First-principles data

Formula  Symmetry  System  Theory  Remark  Result  experimental value
Sr$_2$AlNbO$_6$  I4/m, No. 87  -  PBEsol  -  formation energy -3.15 eV per atom  -
InGa$_5$NPBi$_4$  Pmm2, No. 25  on the lattice of InGa5NPSb4  LDA  -  density of states within about 0.4 eV of the Fermi level 0.112 states/eV per atom  -
wurtzite ZnO  P63mc  -  SCAN+rVV10  -  volume 11.8 Å³ per atom  volume 11.90 Å³/atom (293 K, diffraction)
anticotunnite Mg$_2$Ge  -  -  r2SCAN  -  density of states within about 0.4 eV of the Fermi level 0.152 states/eV per atom; shear modulus (Hill average) 29.37 GPa; Young's modulus (Hill average) 75.42 GPa; energy relative to the Fm-3m structure 94.96 meV/atom; Poisson's ratio (Hill average) 0.284; longitudinal speed of sound in a polycrystal 5.362 km/s  Mg2Ge (Fm-3m): shear modulus 46.8 GPa (Voigt average from measured stiffnesses)
gudmundite (FeSbS)  -  -  LDA  -  theoretical smallest direct gap 0.701 eV  -
Sc4HfNbCo6  I4/mmm  -  SevenNet-0 (machine-learned potential)  -  formation energy -0.38 eV per atom  -
Fe$_2$Co$_3$Sn  P-3m1, No. 164  -  HSE06  -  density of states within about 0.2 eV of the Fermi level 0.147 states/eV per atom; spin polarisation near the Fermi level 57.50 %; shear modulus (Hill average) 96.25 GPa; Young's modulus (Hill average) 241.1 GPa; elastic constant C11 311.2 GPa; elastic constant C12 96.22 GPa  -
Ti$_7$TaC$_4$  R3m, No. 160  -  HSE06  -  volume 13.3 Å³ per atom  -
In$_3$Al$_2$P$_3$Sb$_2$  R3m, No. 160  on the lattice of In3Al2As3Sb2  r2SCAN  -  lowest optical phonon at the zone centre (negative if imaginary) 33.55 cm⁻¹  -
CaFeOS  P2$_1$, No. 4  -1.2% biaxial strain in the (100) plane  HSE06  -  theoretical band gap 3.06 eV  unstrained CaFeOS (polar hexagonal layered, CaZnOS type, P63mc): band gap 1.43 eV (powder, diffuse reflectance UV-visible spectroscopy)
M-YTaO$_4$  -  -  PBEsol  -  volume 12.1 Å³ per atom  YTaO4 (P2/c): volume 12.25 Å³/atom (diffraction)
LaAl$_2$B$_2$  P-3m1, No. 164  on the lattice of LaAl2C2  r2SCAN  -  resistivity from phonons at 300 K (in the basal plane) 16.13 μΩ cm; resistivity from phonons at 300 K (along c) 17.91 μΩ cm; electron-phonon coupling constant λ 0.380; electrons' mean free path at 300 K 8.882 nm  -
Mo$_3$PtSe$_8$  R-3, No. 148  -  WC  -  magnetic moment 0.31 μB per atom  -
AcLaTl2Se4  P2/m  -  MACE-MPA-0 (machine-learned potential)  -  formation energy -1.46 eV per atom  -
β-Ga$_2$O$_3$  -  +3% biaxial strain in the (010) plane  vdW-DF-cx  -  volume 11.3 Å³ per atom  unstrained Ga2O3 (C2/m): volume 10.44 Å³/atom (273 K, diffraction)
Rb$_2$NaZnF$_6$  Fm-3m, No. 225  -  LDA  doubtful: the average over energy may be far from the value at the Fermi level itself, and can even change the other way  density of states within about 0.2 eV of the Fermi level 0.827 states/eV per atom  -